1. LaO₃Sc (space group P3m1), at 1.5 GPa: SCAN mean atomic volume 14 Å3/atom; vs measured: LaO3Sc (Pnma) at ambient pressure: volume = 13.31 Å³/atom (diffraction)
2. CdSeTeZn (space group Pmm2), under uniaxial strain of +2% in the [010] direction: HSEsol theoretical lowest direct band-gap energy E_dir 1.407 eV